We ran isotropic Eliashberg theory in r2SCAN on Hf4AsSe3 in P-6m2 and found that its superconducting critical temperature Tc (isotropic Migdal–Eliashberg, r2SCAN) is 0.8 K.

When CuZn2AlS4 in I-42m is calculated with HSE06, the calculated bandgap is 3.02 eV.

When AgBiOSe in P4/nmm is calculated with HSE06, the atomic volume is 19.0 Å³ per atom.

When HgMoO4 in I4_1/a is calculated with the Wannier-Mott model (on r2SCAN's masses and permittivity), the Wannier-Mott exciton binding energy is 0.215 eV and the exciton radius in the hydrogenic Wannier-Mott model is 6.2 angstrom.

We ran r2SCAN on BaInPF in R-3m and found that its E_f is -2.03 eV atom⁻¹.

We ran r2SCAN+rVV10 on Cs2Pt2Bi2I in I4/mmm and found that its ρ is 7.94 g/cm³, its energy relative to competing phases is 77 meV atom⁻¹, its cohesion energy is 3.61 eV atom⁻¹ and its total density of states (TDOS) at EF is 0.31 per eV per atom.

When IrPS in P2_13 is calculated with HSE06, the E_f is -0.95 eV atom⁻¹.

We ran anisotropic Eliashberg theory in PBEsol on Hf2PS in P-6m2 and found that its superconducting critical temperature Tc (anisotropic Migdal–Eliashberg) is 1.1 K.

When Li3PdSi2 in I41/amd is calculated with r2SCAN, the ρ is 3.92 g/cm³, the energy relative to competing phases is -28 meV atom⁻¹, the cohesion energy is 3.49 eV atom⁻¹ and the total density of states (TDOS) at EF is 0.20 per eV per atom.

We ran r2SCAN on MgPdGa in Pnma and found that its r2SCAN resistivity of a square wire of width 8 nm at room temperature is 17.5 μΩ·cm.

When beta1-Mg3In is calculated with r2SCAN, the ħω_p (r²SCAN) is 6.10 eV, the Ziman resistivity ρe-ph at T = 77 K (r²SCAN) is 1.81 μΩ·cm, the r2SCAN phonon-limited TCR at room temperature is 0.358 % per K, the r2SCAN Drude scattering time τ at room temperature is 12.6 fs, the ratio of the resistivity along the least conductive direction to that along the most conductive is 1.03 and the ρph(300 K) along the most conductive axis is 10.38 μΩ·cm.

When Bi(TeO3)F in P21 is calculated with r2SCAN, the electronic contribution to the dielectric constant is 4.56.

We ran r2SCAN on ScBe2 in Fd-3m and found that its calculated bandgap is 0.00 eV.

When Na2Ti(BO3)2 in R-3 is calculated with r2SCAN, the atomic volume is 10.2 Å³ per atom.

When MgRhSi in Pnma (wavelength: 633, thickness: 10) is calculated with PBEsol, from the optical spectrum, the conduction-electron plasma energy is 4.35 eV.

When Ca6SiN2Se in Cmmm is calculated with HSE06, the atomic volume is 21.7 Å³ per atom.

When CdCl2 in Pnnm is calculated with r2SCAN+rVV10, the ρ is 4.17 g/cm³, the energy relative to competing phases is 17 meV atom⁻¹ and the cohesion energy is 2.73 eV atom⁻¹. When CdCl2 (C19, R-3m) is measured, the density is 4.049 g/cm³. When CdCl2 (R-3m) is measured, the cohesive energy is 177.6 kcal/mol, or 2.567 eV per atom (298 K).

When ThSi2-type BaGe2 in I41/amd is calculated with phonons alone in PBEsol, at 300 K, the electron mean free path λ (300 K) is 3.2 nm.

When CaC6 in P6/mmm is calculated with r2SCAN, the ρ is 2.56 g/cm³, the energy relative to competing phases is 42 meV atom⁻¹, the cohesion energy is 6.88 eV atom⁻¹ and the total density of states (TDOS) at EF is 0.22 per eV per atom.

We ran r2SCAN+rVV10 on TaTeS in P3m1 and found that its ρ is 8.15 g/cm³, its energy relative to competing phases is 100 meV atom⁻¹, its cohesion energy is 5.39 eV atom⁻¹ and its total density of states (TDOS) at EF is 0.67 per eV per atom.

When KPb2SbTe4 in R3m is calculated with r2SCAN+rVV10, the ρ is 6.45 g/cm³, the energy relative to competing phases is 4 meV atom⁻¹ and the cohesion energy is 3.04 eV atom⁻¹.

When Rb3TaO4 in Pmmn is calculated with r2SCAN, the electronic contribution to the dielectric constant is 2.57, the frequency of the softest optical mode at the Brillouin-zone center is -49 1/cm and the ω_max(Γ) with LO–TO splitting is 849 1/cm.

When Ca3UO6 in P2_1/c (temperature: 300) is calculated with Boltzmann equation in r2SCAN, the mean phonon thermal conductivity at room temperature calculated with the r2SCAN functional is 1.6 W/(m K), the lattice thermal conductivity along the least conductive direction at room temperature (BTE, r2SCAN) is 1.46 W/(m K), the r2SCAN Boltzmann-transport lattice thermal conductivity anisotropy (highest/lowest direction) at room temperature is 1.20, the mean relative phonon linewidth at room temperature (r2SCAN) is 7.6 % and the coherence fraction κC/(κP + κC) at room temperature from r2SCAN BTE calculations is 39 %.

We ran r2SCAN on LuAsO4 in Cmcm and found that its atomic volume is 14.1 Å³ per atom. In experiments on LuAsO4 (I41/amd), the volume is 12.53 Å³/atom (diffraction).

We ran HSE06 on LiScAs2O7 in C2 and found that its E_f is -2.04 eV atom⁻¹.

When SrNiPbSn3 in Cmcm is calculated with PBE, the ρ is 7.56 g/cm³, the energy relative to competing phases is 39 meV atom⁻¹, the cohesion energy is 3.46 eV atom⁻¹ and the total density of states (TDOS) at EF is 0.50 per eV per atom.

We ran HSE06, on the structure from r2SCAN+rVV10 on InAs and found that its electronic contribution to the relative permittivity at the HSE06 level is 11.94. As measured, InAs (F-43m) has an electronic permittivity of 12.3 (300 K).

We ran r2SCAN on V2O5 in P-4m2 and found that its net magnetization is 0.00 μB per atom.

We ran PBE on Li2CaGa2 in I4/mmm and found that its atomic volume is 21.0 Å³ per atom.

When Zn2SeIBr in Imm2 is calculated with a fit to the RPA's screening (on r2SCAN's bands), the screening parameter is 1.21 Å⁻¹.

When SrY2Se4 in P2/m is calculated with r2SCAN+rVV10, the minimum directional electron effective mass is 0.30 m_0, the electron effective mass in the heaviest direction is 3.07 m_0, the electron DOS mass is 0.66 m_0, the energy of the next band above the CBM at the same k-point, relative to the CBM is 1.50 eV, the smallest vertical gap to the next band up among states near the conduction band edge is 1.39 eV and the minimum eigenvalue of the hole effective-mass tensor is 0.42 m_0.

When Lu2IrPd in Amm2 is calculated with r2SCAN, the calculated bandgap is 0.00 eV.